Computed values

| Crystal | Symmetry | Case | Theory | Remark | Result | lab value |
|---|---|---|---|---|---|---|
| GeBiSbTe4 | C2/m | - | PBEsol | - | E$_{form}$ 0.0 eV atom⁻¹ | - |
| orthorhombic Na$_2$CsBO$_3$ (100) | Pmmn, No. 59 | film 14.7 angstroms in thickness | PBE | - | surface energy σ 0.6 J/m^2 | - |
| tetragonal Au$_4$Cr (110) | I4/m, No. 87 | film 13.9 angstroms in thickness | PBE | - | work function 4.9 eV | - |
| tetragonal Zr$_2$N (001) | P4$_2$/mnm, No. 136 | film 4.9 angstroms in thickness | MACE-MPA-0 (machine-learned potential) | - | surface energy σ 2.1 J/m^2 | - |
| orthorhombic TiZrHf$_2$O$_8$ (010) | Cmm2, No. 35 | film 10.2 angstroms in thickness | SevenNet-0 (machine-learned potential) | - | surface energy σ 0.9 J/m^2 | - |
| FeB-type titanium monosilicide (001) | Pnma, No. 62 | film 12.3 angstroms in thickness | LDA | - | DOS within ~0.2 eV of E$_F$ 0.769 states/eV per atom | - |
| MoPt2-type Pt$_2$V (010) | - | film 3.8 angstroms in thickness | PBE | - | DOS within ~0.2 eV of E$_F$ 1.946 states/eV per atom | - |
| monoclinic ordered W$_{0.75}$Mo$_{0.25}$Si$_2$ | P2/m, No. 10 | Ta$_{\mathrm{W}}$ (site 1 of 2), 1 out of 6 | PBEsol | - | DOS within ~0.4 eV of E$_F$ 0.187 states/eV per atom | - |
| Fe2InSb | P21 | (100) surface, 10.0 Å film | PBE | doubtful: it includes the strain energy of another functional's geometry | surface energy σ 0.2 J/m^2 | - |
| Cs2AgSbCl6 double perovskite | Fm-3m | - | r2SCAN | - | volume per atom 31 Å3/atom | volume 30.32 Å³/atom (213 K, diffraction) |
| hexagonal ordered AlSe$_{0.5}$S$_{0.5}$ | P-6m2, No. 187 | Vac$_{\mathrm{Al}}^{0}$ (next to 1 Al and 3 S), 32 atoms per supercell | PBE+D3(BJ) | - | average outward movement of the atoms coordinating the defect site -0.614 Å; largest host-atom relaxation distance 1.244 Å | - |
| Cu2Al3 | P-3m1 | (10-10) surface, 14.4 Å film | PBE | - | surface energy σ 1.4 J/m^2 | - |
| trigonal SiSSe | P3m1, No. 156 | nanosheet, 1L | r²SCAN+D3(BJ) | doubtful | VBM depth below vacuum 6.3 eV | - |
| tetragonal Fe$_2$KAs$_2$ (101) | I4/mmm, No. 139 | film 7.2 angstroms in thickness | PW91 | - | work function 4.0 eV | - |
| HfGa2-type Al$_2$Ti (001) | - | film 18.1 angstroms in thickness | PBEsol | - | average nearest-neighbor distance 2.713 Å; film thickness measured between the outermost atomic centers 16.28 Å; smallest interatomic separation 2.671 Å | - |
| silicon (111) | - | 9.4 Å film with H-terminated surfaces | HSE06@PBE | - | theoretical E$_g$ (direct) 2.527 eV | bulk Si (Fd-3m): smallest direct gap 3.4 eV (298 K, at Γ) |
| MgSnO3 | C2/m | (001) surface, 12.0 Å film | PBE | - | theoretical E$_{gap}$ 1.7 eV | MgSnO3 (phase not stated): optical gap 3.38 eV (film, direct allowed, spray-deposited from 1:1 Mg:Sn solution, annealed at 500 C, Tauc plot) |
| trigonal platinum disulfide | P-3m1, No. 164 | nanosheet, 1L | PBE | doubtful: it includes the strain energy of another functional's geometry | E$_{form}$ -0.4 eV atom⁻¹ | - |
| rhombohedral V$_2$CO (11-20) | R-3m, No. 166 | film 4.4 angstroms in thickness | LDA | - | surface energy σ 2.9 J/m^2 | - |
| MnFe6 | C2/m | (100) surface, 8.9 Å film | PBE | - | DOS within ~0.2 eV of E$_F$ 1.085 states/eV per atom; spin polarization around the Fermi energy 9.61 %; maximum site-projected spin moment 2.724 μ_B | - |
| HfSiO4 | Cmmm | (010) surface, 9.8 Å film | r2SCAN | - | VBM depth below vacuum 7.0 eV | - |
| tetragonal gallium phosphate | I-4, No. 82 | - | PBE | - | unit-cell edge length a 5.000 Å; unit cell dimension c 7.493 Å | - |
| chromium thiophosphate | - | nanosheet | r2SCAN | - | CBM depth below vacuum 4.7 eV | - |
| 1T-nickel ditelluride (10-10) | P-3m1, No. 164 | film 16.6 angstroms in thickness | WC | doubtful: it includes the strain energy of another functional's geometry | surface energy σ 0.7 J/m^2 | - |
| MnP-type nickel germanide | - | - | LDA | doubtful: it includes the strain energy of another functional's geometry | E$_{form}$ -0.4 eV atom⁻¹ | - |
| indium phosphide | - | - | LDA | - | hole effective mass (harmonic mean over directions) 0.101 m_0; shear modulus (VRH average) 33.97 GPa; isotropic Young's modulus in the Voigt–Reuss–Hill (VRH) scheme 87.87 GPa; elastic constant C$_{11}$ 100.5 GPa; elastic constant C$_{12}$ 56.15 GPa; elastic constant C$_{44}$ 45.19 GPa | hole mass 0.56 m_e (300 K), shear modulus 34.3 GPa (isotropic average of measured elastic constants), Young's modulus 86 GPa, C11 102.2 GPa (zinc-blende, single crystal, 298 K, average of three measurements, ultrasound velocity), C12 56.1 GPa, C44 45.6 GPa |
| germanium (001) | - | 14.4 Å film with H-terminated surfaces | PBEsol | - | theoretical E$_{gap}$ 0.8 eV | - |
| orthorhombic SnPb$_4$SeTe$_2$S$_2$ | Imm2, No. 44 | - | B3LYP | doubtful: it includes the strain energy of another functional's geometry | energy relative to the composition-weighted average of Pb$_4$SnSeTe$_4$ and Pb$_4$SnSeS$_4$ in their Imm2 forms 33.86 meV atom⁻¹ | - |
| tetragonal ordered PbS$_{0.5}$Se$_{0.5}$ (100) | P4/nmm, No. 129 | film 8.6 angstroms in thickness | HSE06@PBE | - | VBM depth below vacuum 4.9 eV | - |
| nickel (111) | - | film 7.9 angstroms in thickness | LDA | - | average nearest-neighbor distance 2.403 Å; film thickness measured between the outermost atomic centers 5.880 Å; smallest interatomic separation 2.403 Å | - |
| monoclinic ordered Sn$_{0.25}$Si$_{0.75}$ (100) | P2/m, No. 10 | 5.7 Å film with H-terminated surfaces | PBEsol | - | CBM depth below vacuum 3.6 eV | - |
| trigonal SnPb$_2$SeTe$_2$ (10-10) | P-3m1, No. 164 | film 3.9 angstroms in thickness | PBE | - | average nearest-neighbor distance 2.938 Å; film thickness measured between the outermost atomic centers 2.143 Å; smallest interatomic separation 2.889 Å | - |